Crystal & Symmetry & System & Theory & Remark & Result & experiment \\
\hline
hexagonal Mn$_3$Ge & - & - & DFT-PBE & - & volume per atom 12.1 Å3/atom & - \\
chalcopyrite AgFeSe2 & I-42d & - & revPBE+D3 & - & volume per atom 22.6 Å3/atom & - \\
LiFePO4 & Pnma & - & RPBE & - & static k value 11.4 & - \\
full-Heusler Ru$_2$TiSn & - & - & revPBE & - & a-axis lattice constant 6.322 Å & - \\
tetragonal TlSe & I4/mcm & - & rev-vdW-DF2 & - & longitudinal sound velocity 2.31 km/s; v$_T$ 1.27 km/s; Debye temperature 136 K & Debye temperature 180 K (tetragonal) \\
SnGeS$_3$ & P2$_1$/c & - & vdW-DF2 & - & a-axis lattice constant 7.595 Å; b 10.942 Å; unit cell dimension c 7.126 Å; crystallographic angle β 106.05 ° & b = 10.22, c = 6.873 Å (on the paper's own axes) \\
Mg$_2$Si & Fm$\bar{3}$m & - & HSEsol & of the electrons alone, at long wavelengths & RI 3.59; linear birefringence 0.000 & refractive index 4 (at 550 nm, approximate value) \\
claudetite (As2O3) & P21/c & - & DFT-PBE & - & b 14.273 Å; unit cell dimension c 7.118 Å; crystallographic angle β 126.93 ° & a = 4.546, b = 13.001 Å (X-ray diffraction, on the paper's own axes) \\
monoclinic ZrO$_2$ & - & - & vdW-DF-cx & - & C33 214 GPa; C44 91.0 GPa; C66 133 GPa & - \\
Cr$_2$SiO$_4$ & Fddd & - & DFT (r2SCAN) & in its own antiferromagnetic order & magnetic moment per atom 0.00 μB/atom & - \\
rock-salt YbTe & - & - & revPBE+D3 & - & isotropic shear modulus 32.2 GPa; Young's modulus (isotropic average) 77.8 GPa; isotropic Poisson's ratio 0.206; C11 131 GPa; C12 0.8 GPa; C13 0.8 GPa & - \\
orthorhombic KCN & Pmmn & - & r²SCAN+D3 & - & E$_{form}$ -0.39 eV per atom & KCN (Fm-3m): formation enthalpy -113 kJ/mol (298 K) \\
CaMgSi$_2$O$_6$ diopside & - & - & rVV10 & - & E$_{form}$ -3.09 eV per atom & formation enthalpy -3206.2 kJ/mol (diopside, 298 K) \\
cryolite-type K$_3$YF$_6$ & P2$_1$/c & - & DFT (LDA) & without LO-TO splitting & highest Γ-point phonon frequency 480 cm⁻¹ & - \\
strontiofluorite (SrF$_2$) & - & - & B3LYP & - & theoretical direct band gap 9.17 eV & - \\
diamond-cubic Ge & Fd-3m & - & r²SCAN+rVV10 & - & volume per atom 22.6 Å3/atom & volume 22.64 Å³/atom (298 K, diffraction) \\
NaAsSe2 & Pbca & on the r2SCAN+rVV10 structure & G0W0 from HSE06 & - & theoretical band-gap energy 2.15 eV & NaAsSe2 (gamma, monoclinic Pc): band gap 1.87 eV (powder, 300 K, diffuse reflectance) \\
CoTa2O6 & P42/mnm & - & revPBE & of the electrons alone, at long wavelengths & RI 2.55; linear birefringence 0.0890 & - \\
In(OH)$_3$ & R$\bar{3}$ & at the r2SCAN geometry & B3LYP & - & theoretical direct band gap 5.02 eV & In(OH)3 (Im-3): band gap 5.17 eV \\
FeGa3 & P42/mnm & - & r²SCAN+D3 & - & volume per atom 15.3 Å3/atom & volume 16.12 Å³/atom (diffraction) \\
half-Heusler ZrCoSb & - & - & r²SCAN+D4 & - & bulk modulus K 149 GPa & bulk modulus 135 GPa \\
K$_6$Yb$_3$P$_5$S$_{20}$ & C2/c & - & PBE+D3 & - & a-axis lattice constant 26.896 Å; b 12.464 Å; unit cell dimension c 25.012 Å; crystallographic angle β 117.49 ° & - \\
rock-salt ScN & - & - & DFT (LDA) & - & volume per atom 10.8 Å3/atom & volume 11.39 Å³/atom (diffraction) \\
tetragonal BaWO$_4$ & - & - & hybrid DFT (HSE06) & - & theoretical direct band gap 6.47 eV & - \\